Simulation summary

Cu<sub>2</sub>SiS<sub>3</sub> (space group Imm2) by r2SCAN + SOC (remark: The undoped crystal's own electrons and holes change the coefficient by 10 μV/K or more up to 10¹⁹ per cm³ at 600 K and up to 10²⁰ at 900 K, and the second set's often at heavier doping and lower temperature too. Those values, of which some even have their sign reversed, hang on the gap, and on giving electrons and holes the same relaxation time. r2SCAN usually makes a gap too narrow. HSE06 gives these bands a gap of 1.14 eV) => undoped Seebeck coefficient (300 K) -286 μV/K, undoped Seebeck coefficient (600 K) -170 μV/K, undoped Seebeck coefficient (900 K) -149 μV/K
VIrSn (space group F-43m) by DFT-r2SCAN (remark: without LO-TO splitting) => highest zone-center phonon 204 cm⁻¹
ZrB<sub>12</sub> (space group Fm-3m) by DFT-r2SCAN => electron phonon coupling lambda 0.70, three lowest branches share of lambda 66 %, superconducting temperature 5.2 K, superconducting temperature anisotropic 5.2 K, superconducting temperature by McMillan's formula 6.3 K, superconducting temperature by Allen and Dynes formula 6.5 K; vs measured: superconducting temperature 5.82 K
In2S3 (space group Imm2) by r2SCAN+rVV10 (remark: without LO-TO splitting) => highest zone-center phonon 360 cm⁻¹; vs measured: In2S3 (tetragonal defect spinel, I41/amd): highest zone-centre phonon 367 cm⁻¹ (Raman scattering)
BaSrGa4O8 (space group Imm2) by DFT-r2SCAN (remark: signs depend on the cell's orientation) => second-harmonic coefficient (d33) -1.98 pm/V, second-harmonic coefficient (d32) 1.24 pm/V, second-harmonic coefficient (d31) 0.59 pm/V
FeAl<sub>2</sub>TeO<sub>8</sub> (space group Cmmm), evaluated at temperature T = 600 K by r2SCAN+U => median speed (heat carriers along the best direction) 4.0 km/s, median lifetime (heat carriers along the best direction) 4.1 ps
Cs<sub>2</sub>HgO<sub>2</sub> (space group I4/mmm) by DFT-HSE06 => electronic permittivity 3.05, refractive index 1.75, birefringence 0.219, reflectance below the gap 0.074, electronic polarisability 13.3 Å³ per formula unit
K<sub>2</sub>SiAs<sub>2</sub> (space group Ibam) by DFT-HSE06 => electronic permittivity 5.49, refractive index 2.34, birefringence 0.553, reflectance below the gap 0.161, electronic polarisability 20.7 Å³ per formula unit
double perovskite Sr<sub>2</sub>ZnUO<sub>6</sub> by DFT-r2SCAN (remark: without LO-TO splitting) => highest zone-center phonon 734 cm⁻¹
Hf<sub>3</sub>O<sub>3</sub>N<sub>2</sub> (space group Cmcm) by DFT-r2SCAN => cohesive energy with spin-orbit coupling 7.48 eV/atom
MnTi<sub>2</sub>S<sub>6</sub> (space group P-3m1) by r2SCAN+rVV10 => formation energy -1.28 eV per atom
BeGeP2 (space group I-42d), at 300 K by DFT-r2SCAN => lattice thermal conductivity (a) 66 W/(m K), lattice thermal conductivity (b) 66 W/(m K), lattice thermal conductivity (c) 70 W/(m K)